Calculated properties

According to PBE+D3(BJ), BaCl2 (space group P-3m1) has a calculated smallest direct gap of 5.078 eV. In the lab, unstrained ClCsO4 (F-43m) shows a volume of 21.01 Å³/atom (diffraction). At the LDA level, cubic ClCsO4 (uniaxial strain ∥ [110]: +0.5%) shows a volume of 18.5 Å³/atom. When O3PbSn (Fd-3m) is measured, the volume is 15.39 Å³/atom (diffraction). According to revPBE, O3PbSn (space group R32) has a volume of 16.0 Å³/atom. According to GGA-PBEsol, GeO8Si2Sn (space group P2/m) (ε_biax = -0.75% in the (001) plane) has a lattice constant a of 4.363 Å, a lattice constant b of 2.853 Å, a lattice constant c of 8.919 Å, a density of 5.618 g/cm³, a mean distance to the nearest neighbour of 1.826 Å and a shortest distance from Ge to its first shell of neighbours of 1.884 Å. According to PBE+U, AgNiF4 (space group P21/c) has a formation energy of -1.87 eV/atom. Measurements on AlGa2N3 (alloy, P63mc) find a band gap of 4.09 eV (film, photoluminescence peak). According to GW (G0W0 from PBE), AlGa2N3 (space group I-4m2) has a calculated smallest direct gap of 3.567 eV. According to GGA-PBE, AgBiClP (space group Pm) (at a pressure of 1.5 GPa) has a density of states within about 0.2 eV of the Fermi level of 0.204 states/eV per atom. At the SevenNet-l3i5+D3(BJ) (machine-learned potential) level, Al3LuO6 (space group R-3) shows a shear modulus (Hill average) of 96.77 GPa, a Young's modulus (Hill average) of 250.1 GPa, an elastic constant C11 of 363.0 GPa, an elastic constant C12 of 161.8 GPa, an elastic constant C13 of 104.0 GPa and an elastic constant C33 of 345.5 GPa. At the GGA-PBEsol level, BiF6Tl3 (space group Fm-3m) shows a hole mass (harmonic mean over directions) of 0.390 m_e. According to GGA-PBE, GaIn2N3 (space group Cm) (uniaxial strain ∥ [001]: +2.4%) has a calculated band gap of 0.00 eV. At the GGA-PBE level, HfO4Zr (space group Pmmn) shows a lattice constant a of 3.605 Å, a lattice constant b of 3.606 Å, a lattice constant c of 10.51 Å, a density of 8.113 g/cm³, a mean distance to the nearest neighbour of 2.071 Å and a shortest distance from O to its first shell of neighbours of 2.066 Å. According to PBE+D3(BJ), montroydite (HgO) (space group Pnma) (+0.75% shear strain between [001] and [100]) has a hole mass (harmonic mean over directions) of 1.277 m_e, an energy relative to the unstrained cell of 0.024 meV/atom and a shear stress of 0.059 GPa. At the GGA-PBEsol level, In4Mo (space group Immm) shows a calculated band gap of 0.00 eV. According to LDA, a 2D form of GaSbSnTe4 (remark: doubtful) has a work function of 4.80 eV. According to rev-vdW-DF2, B2 AlPt has a bulk modulus of 192 GPa. At the PET-MAD-S 1.6 (machine-learned potential) level, Nb2CN (space group R-3m) (+0.8% uniaxial strain along [0001]) shows a volume of 11.2 Å³/atom.